Calculated properties

| formula | space group | experiment | theory | atomic volume [A^3/atom] |
|---|---|---|---|---|
| orthorhombic TiRbCl₃ | Cmcm | - | r2SCAN+U+rVV10 | 26.2 |
| tetragonal MgTl₂O₄ | P4₁22 | - | HSE06 | 13.5 |
| K2Mg2Si2O7 | P-31m | - | r2SCAN | 11.3 |
| orthorhombic AlLuSi | Cmcm | - | r2SCAN | 18.3 |
| TlAlTe2 | I4/mcm | - | r2SCAN+rVV10 | 31.0 |
| defect chalcopyrite zinc indium selenide | - | volume = 26.60 Å³/atom (diffraction) | HSE06 | 27.8 |
| BeAl2O4 | P-3m1 | BeAl2O4 (Pnma): volume = 8.14 Å³/atom (diffraction) | PBE0 | 8.2 |
| cubic germanium monohydride | I2₁3 | - | r2SCAN | 16.6 |
| hexagonal Ni₉Ti₈Si₂ | P-6m2 | - | r2SCAN | 12.8 |
| cubic Cr₄Pt₃CeO₁₂ | Im-3 | - | r2SCAN+U | 10.4 |
| tetragonal silver indium telluride | I-42d | volume = 33.02 Å³/atom (diffraction) | r2SCAN+rVV10 | 33.5 |
| K3NaCr2O8 | P-3m1 | volume = 15.96 Å³/atom (diffraction) | r2SCAN | 15.6 |
| Th3Bi2 | I4/mmm | - | r2SCAN+rVV10 | 32.4 |
| monoclinic manganese(III) fluoride | P2/c | MnF3 (C2/c): volume = 12.55 Å³/atom (diffraction) | r2SCAN+U+rVV10 | 10.8 |
| monoclinic Ag₃SbCl₆ | C2/m | - | r2SCAN | 26.0 |
| hexagonal SnAc₃KS₇ | P6₃ | - | r2SCANh | 26.5 |